CsV2Cl6 [C2/m] was studied in DFT (r2SCAN), where its Curie transition temperature equals 50 K, its MFA critical temperature T_c equals 126 K, its Curie-Weiss temperature θ_CW equals 126 K, its bandwidth of the spin-wave dispersion equals 50 meV, its spin-wave stiffness constant D equals 25 meV Å² and its exchange stiffness constant A_ex equals 0.19 pJ/m.
Within DFT (r2SCAN), Sc2CoZn [#63] is found to have a Curie transition temperature of 322 K and a bandwidth of the spin-wave dispersion of 333 meV.
La3Fe2Ga3 [#12] was studied in DFT (r2SCAN), where its Curie transition temperature equals 396 K, its MFA critical temperature T_c equals 700 K, its Curie-Weiss temperature θ_CW equals 700 K, its bandwidth of the spin-wave dispersion equals 456 meV, its spin-wave stiffness constant D equals 609 meV Å² and its exchange stiffness constant A_ex equals 4.7 pJ/m.
Li2CrVO4 [#12] was studied in DFT (r2SCAN), where its Curie transition temperature equals 152 K, its spin-wave stiffness constant D equals 160 meV Å² and its exchange stiffness constant A_ex equals 0.91 pJ/m.
RbEuIrH6 [#216] was studied in r2SCAN+U, where its Curie transition temperature equals 2.8 K, its MFA critical temperature T_c equals 3.5 K, its Curie-Weiss temperature θ_CW equals 3.5 K, its bandwidth of the spin-wave dispersion equals 0.35 meV, its spin-wave stiffness constant D equals 1.3 meV Å² and its exchange stiffness constant A_ex equals 0.03 pJ/m.
CaLaMgZn [#99] was studied in DFT (r2SCAN), where its Curie transition temperature equals 51 K, its MFA critical temperature T_c equals 86 K and its Curie-Weiss temperature θ_CW equals 86 K.
Ti5Ga2Ge [#140] was studied in DFT (r2SCAN), where its Curie transition temperature equals 160 K, its MFA critical temperature T_c equals 345 K, its Curie-Weiss temperature θ_CW equals 342 K, its spin-wave stiffness constant D equals 106 meV Å² and its exchange stiffness constant A_ex equals 1.4 pJ/m.
Sr2CuRhO6 [I4/m] was studied in DFT (r2SCAN), where its Curie transition temperature equals 343 K and its Curie-Weiss temperature θ_CW equals 307 K.
BiCoRuO6 [P312] was studied in DFT (r2SCAN), where its Curie transition temperature equals 160 K, its MFA critical temperature T_c equals 181 K, its Curie-Weiss temperature θ_CW equals 181 K, its bandwidth of the spin-wave dispersion equals 62 meV, its spin-wave stiffness constant D equals 366 meV Å² and its exchange stiffness constant A_ex equals 2.9 pJ/m.
Within DFT (r2SCAN), SrNi2TeO6 [R3] is found to have a Curie transition temperature of 126 K, a MFA critical temperature T_c of 222 K, a Curie-Weiss temperature θ_CW of -245 K and a bandwidth of the spin-wave dispersion of 60 meV.
Within DFT (r2SCAN), KMg4Mn6O15 [#229] is found to have a Curie transition temperature of 349 K, a MFA critical temperature T_c of 603 K and a Curie-Weiss temperature θ_CW of 603 K.
CsGdCoO3 [#63] was studied in DFT (r2SCAN), where its Curie transition temperature equals 31 K and its MFA critical temperature T_c equals 98 K.
Lu2In [#194] was studied in DFT (r2SCAN), where its Curie transition temperature equals 27 K, its MFA critical temperature T_c equals 49 K, its Curie-Weiss temperature θ_CW equals 43 K and its bandwidth of the spin-wave dispersion equals 284 meV.
Ag3HfBr2F6 [#12] was studied in DFT (r2SCAN), where its Curie transition temperature equals 27 K, its MFA critical temperature T_c equals 33 K, its Curie-Weiss temperature θ_CW equals 33 K, its bandwidth of the spin-wave dispersion equals 32 meV, its spin-wave stiffness constant D equals 168 meV Å² and its exchange stiffness constant A_ex equals 0.27 pJ/m.
EuRu2P2 [#139] was studied in r2SCAN+U, where its Curie transition temperature equals 28 K, its MFA critical temperature T_c equals 34 K, its Curie-Weiss temperature θ_CW equals 34 K and its bandwidth of the spin-wave dispersion equals 3.2 meV.
MgTi2V [#123] was studied in DFT (r2SCAN), where its Curie transition temperature equals 184 K, its MFA critical temperature T_c equals 281 K and its Curie-Weiss temperature θ_CW equals 281 K.
Within DFT (r2SCAN), ordered MnI1.5Br1.5 [#6] is found to have a Curie transition temperature of 86 K, a MFA critical temperature T_c of 118 K, a Curie-Weiss temperature θ_CW of 118 K, a bandwidth of the spin-wave dispersion of 27 meV, a spin-wave stiffness constant D of 82 meV Å² and an exchange stiffness constant A_ex of 1.1 pJ/m.
Within DFT (r2SCAN), K3LiOs2O9 [#194] is found to have a Curie transition temperature of 172 K, a spin-wave stiffness constant D of 278 meV Å² and an exchange stiffness constant A_ex of 1.1 pJ/m.
Within DFT (r2SCAN), SrNi2Cu [#166] is found to have a Curie transition temperature of 33 K, a MFA critical temperature T_c of 66 K, a Curie-Weiss temperature θ_CW of 66 K and a bandwidth of the spin-wave dispersion of 296 meV.
Ag5OF4 [#87] was studied in DFT (r2SCAN), where its Curie transition temperature equals 66 K, its spin-wave stiffness constant D equals 75 meV Å² and its exchange stiffness constant A_ex equals 0.21 pJ/m.
Within DFT (r2SCAN), Ti2Te3 [#148] is found to have a Curie transition temperature of 87 K, a MFA critical temperature T_c of 134 K and a Curie-Weiss temperature θ_CW of 123 K.
Within DFT (r2SCAN), Zr12Co6Sb [#204] is found to have a Curie transition temperature of 13 K.
Zr6FeGe2 [#189] was studied in DFT (r2SCAN), where its Curie transition temperature equals 148 K, its MFA critical temperature T_c equals 287 K, its Curie-Weiss temperature θ_CW equals 287 K and its bandwidth of the spin-wave dispersion equals 112 meV.
Within DFT (r2SCAN), Ti4CrAl3 [P4/mmm] is found to have a Curie transition temperature of 350 K and a bandwidth of the spin-wave dispersion of 416 meV.
Within DFT (r2SCAN), Cr2ZrO7 [#58] is found to have a Curie transition temperature of 29 K.
E-phase Mg3Cr2Al18 was studied in DFT (r2SCAN), where its Curie transition temperature equals 252 K, its MFA critical temperature T_c equals 320 K, its Curie-Weiss temperature θ_CW equals 320 K and its bandwidth of the spin-wave dispersion equals 183 meV.
Within DFT (r2SCAN), Ti4Fe2Ga5 [P2/m] is found to have a Curie transition temperature of 241 K.
Within DFT (r2SCAN), CaYZnIn [P4mm] is found to have a Curie transition temperature of 51 K.
chromium(III) selenide [#167] was studied in DFT (r2SCAN), where its Curie transition temperature equals 346 K, its MFA critical temperature T_c equals 441 K, its Curie-Weiss temperature θ_CW equals 441 K, its bandwidth of the spin-wave dispersion equals 115 meV, its spin-wave stiffness constant D equals 202 meV Å² and its exchange stiffness constant A_ex equals 4.9 pJ/m. Experiment gives Cr2Se3 (R-3) a Curie-Weiss temperature of -158.6 K (from the magnetic susceptibility, on a polycrystal). Experiment gives Cr2Se3 (phase not stated) a Curie temperature of 200 K (monolayer, film, MBE-grown, weak ferromagnetism, approximate).
Within DFT (r2SCAN), Zr6MnCu [#139] is found to have a Curie transition temperature of 284 K, a MFA critical temperature T_c of 364 K, a Curie-Weiss temperature θ_CW of 364 K, a bandwidth of the spin-wave dispersion of 126 meV, a spin-wave stiffness constant D of 504 meV Å² and an exchange stiffness constant A_ex of 2.8 pJ/m.
Zr4Co [#87] was studied in DFT (r2SCAN), where its Curie transition temperature equals 234 K, its spin-wave stiffness constant D equals 304 meV Å² and its exchange stiffness constant A_ex equals 1.7 pJ/m.
Within DFT (r2SCAN), CsMg4Mn6O15 [#229] is found to have a Curie transition temperature of 353 K, a MFA critical temperature T_c of 605 K, a Curie-Weiss temperature θ_CW of 605 K, a bandwidth of the spin-wave dispersion of 156 meV, a spin-wave stiffness constant D of 213 meV Å² and an exchange stiffness constant A_ex of 6.2 pJ/m.